Computed values

aluminium tetraoxycarbide (Cmc21, orthorhombic), bromine incorporated on the carbon sublattice (Br(C)), 1 in 6 by r²SCAN+D4 → ΔE_sub 5.21 eV
FeSbTe (Pnma, orthorhombic) by PBEsol (remark: not the ground state) → ρ_calc 6.266 g/cm^3, nearest-neighbor distance averaged over all atoms 2.453 angstrom, lattice parameter a 12.99 angstrom, b lattice parameter 4.365 angstrom, c lattice constant 5.704 angstrom, mean interatomic distance between iron and its 4 nearest neighbouring atoms 2.480 angstrom [experiment: FeSbTe (arsenopyrite type, P21/c): density 7.97 g/cm³ (298 K, X-ray density)]
MgCu2In2S5 (Cm, monoclinic) by PET-MAD-S 1.6 (machine-learned potential) (remark: without LO-TO splitting) → top zone-centre optical mode 377 cm⁻¹
Ti2Fe3Ge2 (R3m, rhombohedral) by PBEsol → lattice parameter a 4.034 angstrom, c lattice constant 19.36 angstrom
Au8CuIn2 (Immm) by PBEsol → heat of formation -0.09 eV/atom
RuAg2SOF4 (Cm, monoclinic) by HSE06 (remark: doubtful: it includes the strain energy of another functional's geometry) → heat of formation -0.96 eV/atom
ScZnIn (P63mc, hexagonal) by PBEsol → mean density of states in a window of roughly ±0.4 eV centred on E_F 0.359 states/eV per atom
Sb2S3 (P-1), Se substituting for S (site 1 of 6), 1 in 24 by r²SCAN+D3(BJ) → ΔE_sub 0.24 eV
Pb7S4Se3 (Cm, monoclinic), antimony incorporated on the lead sublattice (Sb(Pb)) (site 7 of 7), 1 in 21 by r²SCAN → lattice parameter a 7.392 angstrom, b lattice parameter 4.305 angstrom, c lattice constant 24.71 angstrom, average of the 6 shortest interatomic distances from the doping site 2.901 angstrom, ΔV_atom/V_atom 0.466 %
In7PAs4Sb2 (R3m), neutral As-on-In antisite (site 3 of 7), 42-atom cell, from the pure elements by LDA (remark: doubtful: it includes the strain energy of another functional's geometry) → defect formation energy 1.22 eV
ThPo2Br2(001) slab (C2/m, monoclinic), 6.7 Å film by PET-MAD-S 1.6 (machine-learned potential) → surface energy γ 0.07 J/m2
lead metastannate (C2/m, monoclinic) by r²SCAN → mean atomic volume 15.6 Å³ per atom [experiment: PbSnO3 (Fd-3m): volume 15.39 Å³/atom (diffraction)]
Pt5NiP (P4/mmm) by r²SCAN (remark: not the ground state; doubtful) → mean density of states in a window of roughly ±0.4 eV centred on E_F 1.079 states/eV per atom
SrPtIn (P213) by PBEsol → mean atomic volume 28.3 Å³ per atom
Sn5Ge2Si9 (P1, triclinic), arsenic incorporated on the germanium sublattice (As(Ge)) (next to 1 Ge, 1 Si and 2 Sn), 1 in 4 by HSE06 → computed occupied-unoccupied gap 0.000 eV
In4As3Sb (I-42m, tetragonal), neutral arsenic antisite on the antimony site (As(Sb)), 32-atom cell, from the pure elements by rMS-RPBEl (remark: doubtful: it includes the strain energy of another functional's geometry) → defect formation energy -0.36 eV
In4NAs3 (P21, monoclinic) by PBEsol → lattice parameter a 7.093 angstrom, b lattice parameter 7.050 angstrom, c lattice constant 7.113 angstrom
Ca2Pd6Ge3 (P-62m), (10-10) surface, 18.9 Å film by HSE06 → electron work function 3.66 eV
Pb2RuBiO6(001) slab (P21/c, monoclinic), 8.3 Å film by PBEsol+DMFT (remark: not the ground state) → long-time d-shell moment in the paramagnet (maximum over sites) 2.276 μ_B, max. instantaneous d moment 2.607 μ_B
MoPt3(100) slab (I4/mmm, tetragonal), 3.9 Å film by PBEsol → mean density of states in a window of roughly ±0.2 eV centred on E_F 1.218 states/eV per atom
NbFeGe (Pnma, orthorhombic) by r²SCAN → mean density of states in a window of roughly ±0.4 eV centred on E_F 0.681 states/eV per atom
Mg5Pd4Ni (P4/mmm), Pt substituting for Pd (next to 8 Mg, 1 Ni and 5 Pd), 1 in 16 by v2-sregTM → mean density of states in a window of roughly ±0.4 eV centred on E_F 0.345 states/eV per atom
ferrous molybdate (F-43m, cubic) by r²SCAN → lattice parameter a 8.478 angstrom
CdHgSSe(11-20) slab (P3m1, trigonal), 6.3 Å film by HSEsol → computed direct band gap 2.314 eV